Simulation summary

PtIrSi2 (Pmn21), +2% biaxial strain in the (001) plane; r2SCAN; mean density of states in a window of roughly ±0.2 eV centred on E_F: 0.127 states/eV per atom
hexagonal NbVN2 (P-6m2, No. 187); MS2; mean density of states in a window of roughly ±0.2 eV centred on E_F: 0.119 states/eV per atom
tetragonal WGeSi (I4mm, No. 107), (100) biaxial strain, ε = +0.75%; LAK; mean density of states in a window of roughly ±0.2 eV centred on E_F: 0.095 states/eV per atom
orthorhombic Ag2CuSn (Pmm2, No. 25), (001) biaxial strain, ε = +1%; LDA (remark: doubtful: the k-mesh, or the interpolation on it, may be too coarse); mean density of states in a window of roughly ±0.2 eV centred on E_F: 0.269 states/eV per atom
orthorhombic RbLaCuO3 (Imm2, No. 44), P = 2 GPa; PBEsol; mean density of states in a window of roughly ±0.2 eV centred on E_F: 0.152 states/eV per atom
hexagonal HgInSSe (P-6m2, No. 187); PBE+D3(BJ); mean density of states in a window of roughly ±0.2 eV centred on E_F: 0.266 states/eV per atom; mean magnitude of the group velocity on the Fermi surface: 7.551 10⁵ m/s
trigonal TiNb2N3 (P-3m1, No. 164); rSCAN; mean density of states in a window of roughly ±0.2 eV centred on E_F: 0.415 states/eV per atom
orthorhombic Ti2PdCu (Pmm2, No. 25), cell parameters taken from Ti2PdAu; PBE; mean density of states in a window of roughly ±0.2 eV centred on E_F: 1.144 states/eV per atom; mean magnitude of the group velocity on the Fermi surface: 2.391 10⁵ m/s
tetragonal MnFe4 (I4/mmm, No. 139); PBE (remark: doubtful); mean density of states in a window of roughly ±0.2 eV centred on E_F: 0.944 states/eV per atom; spin polarization near the Fermi level: 9.60 %; largest atomic spin magnetic moment: 2.345 μB
InGa3As2Sb2 (R3m); LDA (remark: doubtful); mean density of states in a window of roughly ±0.2 eV centred on E_F: 0.028 states/eV per atom
trigonal HfTi2N3 (P-3m1, No. 164); SCAN; mean density of states in a window of roughly ±0.2 eV centred on E_F: 0.346 states/eV per atom
tetragonal perovskite SrRuO3 (I4/mcm, No. 140), ε = +3% along [110], all other strain components zero; PBE; mean density of states in a window of roughly ±0.2 eV centred on E_F: 0.459 states/eV per atom; spin polarization near the Fermi level: -36.87 %; largest atomic spin magnetic moment: 1.338 μB; uniaxial stress (tension positive): 7.457 GPa [measured: unstrained SrRuO3 (perovskite, Pnma): ordered moment 1.4 μB (for Ru, neutron diffraction)]
Mn2Au3Ni3 (P-4m2), on the lattice of Mn2Pd3Ni3; PBEsol (remark: doubtful); mean density of states in a window of roughly ±0.2 eV centred on E_F: 0.286 states/eV per atom; spin polarization near the Fermi level: 24.43 %
BaAl2 (Fd-3m); rev-vdW-DF2; mean density of states in a window of roughly ±0.2 eV centred on E_F: 0.573 states/eV per atom; Hill shear modulus: 30.37 GPa; aggregate Young's modulus Y (VRH): 73.65 GPa; second-order elastic constant C11: 82.05 GPa; second-order elastic constant C12: 23.01 GPa; second-order elastic constant C44: 30.95 GPa
tetragonal LaC2 (I4/mmm, No. 139); rev-vdW-DF2; mean density of states in a window of roughly ±0.2 eV centred on E_F: 0.328 states/eV per atom; mean magnitude of the group velocity on the Fermi surface: 7.501 10⁵ m/s
B2 MgAg (Pm-3m), +3% biaxial strain in the (001) plane, other dimensions held; PBE; mean density of states in a window of roughly ±0.2 eV centred on E_F: 0.292 states/eV per atom; mean magnitude of the group velocity on the Fermi surface: 12.45 10⁵ m/s; E_strain: 12.46 meV atom⁻¹; mean biaxial stress (tension positive): 3.582 GPa
CrCoAs (P4/nmm); PBE; mean density of states in a window of roughly ±0.2 eV centred on E_F: 0.923 states/eV per atom; spin polarization near the Fermi level: 65.58 %; largest atomic spin magnetic moment: 2.493 μB
hexagonal HfVN2 (P-6m2, No. 187), cell parameters taken from HfTaN2; PBE; mean density of states in a window of roughly ±0.2 eV centred on E_F: 0.478 states/eV per atom; mean magnitude of the group velocity on the Fermi surface: 2.904 10⁵ m/s
L10 PdZn (P4/mmm, No. 123), ε = +2% along [100], all other strain components zero; PBE; mean density of states in a window of roughly ±0.2 eV centred on E_F: 0.246 states/eV per atom; mean magnitude of the group velocity on the Fermi surface: 9.753 10⁵ m/s; E_strain: 3.697 meV atom⁻¹; uniaxial stress (tension positive): 4.010 GPa
orthorhombic Ni5CoSi2Ge (Amm2, No. 38), cell parameters taken from Pd5CoSi2Ge; TPSS; mean density of states in a window of roughly ±0.2 eV centred on E_F: 0.665 states/eV per atom
NbZrC2 (P4/mmm); PBEsol; mean density of states in a window of roughly ±0.2 eV centred on E_F: 0.310 states/eV per atom; mean magnitude of the group velocity on the Fermi surface: 6.702 10⁵ m/s
hexagonal MgPb (P-6m2, No. 187); revTPSS; mean density of states in a window of roughly ±0.2 eV centred on E_F: 0.472 states/eV per atom
hexagonal Hf2S (P63/mmc, No. 194); r2SCAN (remark: doubtful: the average over energy may be far from the value at the Fermi level itself, and can even change the other way); mean density of states in a window of roughly ±0.2 eV centred on E_F: 0.363 states/eV per atom
BaMnGe (P4/nmm); r2SCAN; mean density of states in a window of roughly ±0.2 eV centred on E_F: 0.308 states/eV per atom; largest atomic spin magnetic moment: 3.877 μB [measured: ordered moment 3.7 μB (powder, for Mn, neutron diffraction)]